We ran HISS on CaAlSi in Cmcm and found that its density of states N(E) averaged over approximately EF ± 0.2 eV is 0.302 states/eV per atom.
When orthorhombic BaEuIr2Ge6 in Amm2 is calculated with MACE-MPA-0 (machine-learned potential), the VRH shear modulus G is 35.82 GPa, the E_Hill is 93.63 GPa, the Poisson's ratio from the Hill-averaged bulk and shear moduli is 0.307, the longitudinal wave velocity of the polycrystalline aggregate is 3.839 km/s, the speed of sound (shear waves, polycrystal) is 2.026 km/s and the elastic Debye temperature θD is 244.0 K.
When trigonal Ce2O2S in P-3m1 is calculated with PBEsol, the frequency of the lowest Γ-point optical mode (negative values denote imaginary frequencies) is 110.4 cm-1.
When trigonal SnCd2Zn3Te6 in P3m1 is calculated with HSE06, the theoretical E_gap is 1.1 eV.
When tetragonal BaMn2Bi2 in I4/mmm is calculated with r²SCAN+rVV10, the maximum local spin moment is 4.355 Bohr magnetons. When it is measured, the ordered moment is 3.83 μB (ThCr2Si2-type, single crystal, for Mn, 4 K, single-crystal neutron diffraction).
We ran r2SCAN on monoclinic AlIn3NP3 in Cm (+3.6% shear strain between [100] and [010]) and found that its frequency of the lowest Γ-point optical mode (negative values denote imaginary frequencies) is 57.19 cm-1.
When CH2N4 in P1 is calculated with rVV10, the ΔHf is 0.2 eV atom⁻¹. When CH2N4 (P1) is measured, the formation enthalpy is 236 kJ/mol (quoted from the NIST WebBook).
We ran PET-OMat-S (machine-learned potential) on V3MoO6 in R3 (remark: without LO-TO splitting) and found that its highest-frequency Γ mode without LO–TO splitting is 646 cm-1.
When monoclinic ordered Sn0.875Ge0.125 in Cm (at 4 GPa) is calculated with PET-OMat-S (machine-learned potential), the V/N is 32 Å³/atom.
When orthorhombic Cu2GeSSe2 in Cmc2_1 is calculated with MACE-MPA-0 (machine-learned potential), the ΔHf is -0.3 eV atom⁻¹.
We ran PBEsol on SrGeN2 in I-42d and found that its V/N is 14 Å³/atom.
When rhombohedral calcium titanate in R-3 (on the lattice of CaZrO3) is calculated with HSE06, the theoretical E_gap is 5.0 eV. In the lab, unstrained CaTiO3 (Pnma) shows a band gap of 3.49 eV.
When tetragonal Hf2TiCN2 in I4/mmm is calculated with HSE06, the density of states N(E) averaged over approximately EF ± 0.2 eV is 0.222 states/eV per atom.
When rhombohedral PtNi3 in R-3m is calculated with r2SCAN, the magnetization M is 0.7 μ_B/atom. In experiments on Ni0.75Pt0.25 (alloy), the saturation moment per atom is 0.44 μB.
When tetragonal TaVTi4Ga2 in I4/mmm is calculated with PBEsol, the K0 is 140 GPa.
When monoclinic CsRbIn2O2 in Cm is calculated with r²SCAN+D3(BJ), the average high-frequency dielectric constant is 5.048 and the long-wavelength refractive index n∞ averaged over polarisation directions is 2.247.
When rutile-type iridium oxide (-1.5% uniaxial strain along [001]) is calculated with r2SCAN, the density of states N(E) averaged over approximately EF ± 0.2 eV is 0.473 states/eV per atom, the unscreened plasma energy averaged over polarisation directions is 3.926 eV, the in-plane Drude plasma frequency is 4.287 eV, the Drude ħω_p (c-axis component) is 3.082 eV, the directionally averaged resistivity–mean free path product is 11.96 10⁻¹⁶ Ω m² and the product of resistivity and electron mean free path in the ab plane is 10.46 10⁻¹⁶ Ω m².
When cubic CdSiF6 in Fm-3m is calculated with HSE06, the ΔHf is -3.0 eV atom⁻¹.
We ran PET-OMAD-S (machine-learned potential) on tetragonal Al8Cu3Ir in P422 and found that its elastic Debye temperature θD is 286.1 K.
When tetragonal EuAgSeF in P4/nmm (+2% uniaxial strain along [110]) is calculated with SOGGA, the theoretical E_gap is 0.0 eV. Measurements on unstrained EuAgSeF (P4/nmm) find a band gap of 2.11 eV (powder, diffuse reflectance spectroscopy).
When rhombohedral Ba3SiS4O in R3m (on the lattice of Ba3GeS4O) is calculated with MACE-MPA-0 (machine-learned potential) (remark: without LO-TO splitting), the highest-frequency Γ mode without LO–TO splitting is 848 cm-1.
When SrPbFeBiO6 in F-43m is calculated with PET-OMat-S (machine-learned potential) (remark: not the ground state; without LO-TO splitting), the highest-frequency Γ mode without LO–TO splitting is 656 cm-1.
We ran r2SCAN on orthorhombic SnPbGe2 in Pmc2_1 and found that its ΔHf is 0.2 eV atom⁻¹.
When monoclinic Zr2NiS4 in Cm is calculated with PBEsol, the V/N is 19 Å³/atom.
We ran PBEsol on tetragonal Sr2Ni3P4 in P-4m2 and found that its frequency of the lowest Γ-point optical mode (negative values denote imaginary frequencies) is 113.1 cm-1, its 300 K lattice-scattering resistivity in the basal plane is 27.48 μΩ·cm, its c-axis ρe-ph at 300 K is 28.01 μΩ·cm, its electron-phonon coupling strength λ is 0.376 and its electron mean free path λ (300 K) is 5.622 nm.
When 2H-silver aluminate (+1.5% biaxial strain in the (11-20) plane) is calculated with GAM, the V/N is 12 Å³/atom. Experiment gives unstrained AgAlO2 (P63/mmc) a volume of 11.09 Å³/atom (diffraction).
We ran r2SCAN on monoclinic Na6Al2AsP3 in Cm and found that its density is 2.189 g/cm3, its mean nearest-neighbor separation is 2.647 Å, its unit cell dimension a is 14.92 Å, its b is 6.043 Å, its unit-cell parameter c is 6.791 Å and its lattice parameter β (conventional cell) is 116.9 deg.
We ran PBEsol on AgGa3As2Te2 in P-4m2 and found that its ΔHf is -0.2 eV atom⁻¹.
We ran PBEsol on rhombohedral ZnIn4N4S in R3m and found that its frequency of the lowest Γ-point optical mode (negative values denote imaginary frequencies) is 42.16 cm-1.
We ran DD-RSH-CAM on rhombohedral CaNiF6 in R-3 and found that its theoretical lowest direct band-gap energy E_dir is 8.265 eV.
We ran r2SCAN on trigonal Pd2CuAl3 in P-3m1 and found that its density of states N(E) averaged over approximately EF ± 0.2 eV is 0.205 states/eV per atom.
When Ga2SeTe2 in Imm2 (at 8 GPa) is calculated with PBEsol (remark: doubtful: the gap is so narrow that the bands may be crossed or inverted), the theoretical E_gap is 0.1 eV. Measurements on Ga2SeTe2 (defect zincblende with ordered vacancy planes, F-43m) at ambient pressure find a band gap of 1.22 eV (optical transmission and reflectance).